## GaNiRu2Y4 [R-3m, rhombohedral]
r²SCAN results
formation energy: -0.43 eV per atom

## ordered Zr0.5Ti0.5O2 [P-42_1m, tetragonal], +2% uniaxial strain along [001], other dimensions held
GGA-PBEsol results
lowest optical phonon at the zone centre (negative if imaginary): -51.87 cm⁻¹
mean electronic relative permittivity: 6.446
long-wavelength refractive index (mean over directions): 2.539
birefringence (extraordinary less ordinary index): 0.148
experimental value: Zr0.5Ti0.5O2 (Pbcn): refractive index 2.2 (film, at 500 nm)

## La4PS7 [P-4m2, tetragonal]
r²SCAN results
theoretical band gap: 0.00 eV

## CdGeSe4Zn [I-4, tetragonal], -4.5% biaxial strain in the (001) plane
r²SCAN results
volume: 24.6 Å³ per atom

## potassium hexafluorogermanate (K2GeF6) [P-3m1, trigonal], +2.4% biaxial strain in the (0001) plane, other dimensions held
GGA-PBEsol results
theoretical smallest direct gap: 5.912 eV

## ordered TaReS3.5Te0.5 [P3m1, trigonal]
DFT-LDA results
remark: doubtful: it includes the strain energy of another functional's geometry
formation energy: -0.77 eV per atom

## CuSi2V5 [P-4m2, tetragonal]
PET-OMat-S (machine-learned potential) results
volume: 12.9 Å³ per atom

## GdZn2 [Fd-3m, cubic]
PET-OMat-S (machine-learned potential) results
volume: 19.6 Å³ per atom

## O6Pb2SnTi [Pmm2, orthorhombic], on the lattice of Ba2TiSnO6
mTASK results
theoretical smallest direct gap: 3.406 eV

## Al5Mo [P321, trigonal]
HSE results
volume: 15.2 Å³ per atom
experimental value: volume 15.45 Å³/atom (diffraction)

## Rh4ScZnZr2 [R-3m, rhombohedral], -1.5% biaxial strain in the (11-20) plane
r²SCAN results
density of states within about 0.2 eV of the Fermi level: 0.559 states/eV per atom
energy relative to the unstrained cell: 5.610 meV/atom
mean in-plane stress, positive in tension: -3.750 GPa

## FeMo4Sc [C2/m, monoclinic]
GGA-PBEsol results
theoretical band gap: 0.00 eV

## FeNiPdPt [I-4m2, tetragonal]
DFT-LDA results
net magnetic moment: 1.06 μB per atom

## 4H-ZnS [P63mc], +1% biaxial strain in the (11-20) plane, other dimensions held
WC results
theoretical smallest direct gap: 1.774 eV
experimental value: unstrained ZnS (4H, P63mc): band gap 3.85 eV

## WAg2Ni2 [C2/m], -3% biaxial strain in the (001) plane
GGA-PBEsol results
density of states within about 0.2 eV of the Fermi level: 0.380 states/eV per atom
energy relative to the unstrained cell: 13.22 meV/atom
mean in-plane stress, positive in tension: -3.803 GPa

## ordered NiGe1.5Si0.5 [Aem2, orthorhombic], at 6 GPa
v2-sregTM results
density of states within about 0.4 eV of the Fermi level: 0.345 states/eV per atom